DFT results

Compound	Symmetry	Case	Functional	Remark	Calculated band gap [eV]	experiment
tin(IV) selenide (SnSe$_2$)	Ibam	-	DFT-r2SCAN	-	1.59	SnSe2 (P-3m1): band gap 1.31 eV (indirect absorption edge at 5-300 K)
GeSi$_3$Ti$_3$V	Pm	+2% (010) biaxial strain, out-of-plane dimension fixed	DFT-PBE	-	0.00	-
LaLi$_3$Mn$_2$	P6/mmm	-	DFT-PBEsol	not the ground state	0.00	-
C$_4$NbTa$_2$Ti	C2/m	-	DFT-PBEsol	-	0.00	-
GeO$_4$Pb$_3$	Cm	-	rVV10	-	1.47	-
GeSi$_2$	P$\bar{3}$m1	+3.6% (0001) biaxial strain, out-of-plane dimension fixed	DFT-PBEsol	-	0.30	-
SSeSn	P2$_1$/m	(100) biaxial strain, ε = +0.8%	B3PW91	-	1.71	SSeSn (alloy, P-3m1): band gap 1.59 eV (nanostructure, diffuse reflectance)
copper(II) stannate (CuSnO$_3$)	R$\bar{3}$	-	DFT-HSE06	not the ground state	0.00	-